| Formula | Symmetry | Case | Method | Remark | Result | measured |
|---|---|---|---|---|---|---|
| CaF2-type cobalt disilicide | - | under an applied pressure of 10 GPa | r2SCAN | - | D(E) averaged from about 0.2 eV below to about 0.2 eV above E_F 0.305 states/eV per atom; average band velocity magnitude at E_F 8.130 10⁵ m/s; temperature of fusion (T_fus) 2034 K | CoSi2 (Fm-3m) at ambient pressure: melting point 1599 K |
| AlInPd | F4̄3m | - | AM05 | - | D(E) averaged from about 0.2 eV below to about 0.2 eV above E_F 0.386 states/eV per atom; average band velocity magnitude at E_F 11.21 10⁵ m/s | - |
| body-centered cubic wolfram | - | - | LDA | - | D(E) averaged from about 0.2 eV below to about 0.2 eV above E_F 0.464 states/eV per atom; average band velocity magnitude at E_F 8.418 10⁵ m/s; G_VRH 159.4 GPa; isotropic Young's modulus in the Voigt–Reuss–Hill (VRH) scheme 413.3 GPa; single-crystal elastic constant C11 566.4 GPa; single-crystal elastic constant C12 223.1 GPa | shear modulus 150 GPa (approximate), Young's modulus 410 GPa (bcc), C11 501 GPa (bcc, single crystal, 298 K), C12 204.4 GPa (single crystal, 300 K) |
| NbZr₂N₃ | P3̄m1 | - | r2SCAN | - | D(E) averaged from about 0.2 eV below to about 0.2 eV above E_F 0.345 states/eV per atom | - |
| SrCaNb2O6 | P4/mmm | - | revTPSS | doubtful | D(E) averaged from about 0.2 eV below to about 0.2 eV above E_F 0.241 states/eV per atom | - |
| AlBNP | P3m1 | - | LDA | - | D(E) averaged from about 0.2 eV below to about 0.2 eV above E_F 0.132 states/eV per atom | - |
| Cu3SbS4 | I-43m | on the lattice of Na3SbS4 | PBEsol | - | D(E) averaged from about 0.2 eV below to about 0.2 eV above E_F 0.679 states/eV per atom | - |
| MoVSiN | R3m | under an applied pressure of 1.5 GPa | PBE | - | D(E) averaged from about 0.2 eV below to about 0.2 eV above E_F 0.700 states/eV per atom; average band velocity magnitude at E_F 3.205 10⁵ m/s | - |
| InAuCuSn | P3m1 | - | PBE | - | D(E) averaged from about 0.2 eV below to about 0.2 eV above E_F 0.326 states/eV per atom; average band velocity magnitude at E_F 10.68 10⁵ m/s | - |
| SrFe2As2 | I4/mmm | on the lattice of CaFe2As2 | PBEsol | - | D(E) averaged from about 0.2 eV below to about 0.2 eV above E_F 0.437 states/eV per atom | - |
| CSi3 | P3m1 | +0.5% uniaxial strain along [0001] | GFN1-xTB (tight binding) | - | D(E) averaged from about 0.2 eV below to about 0.2 eV above E_F 0.052 states/eV per atom; E_strain 0.375 meV/atom; σ (uniaxial, tension positive) 1.201 GPa | - |
| Sn₅C₃ | Pm | under an applied pressure of 3 GPa | r2SCAN | - | D(E) averaged from about 0.2 eV below to about 0.2 eV above E_F 0.319 states/eV per atom | - |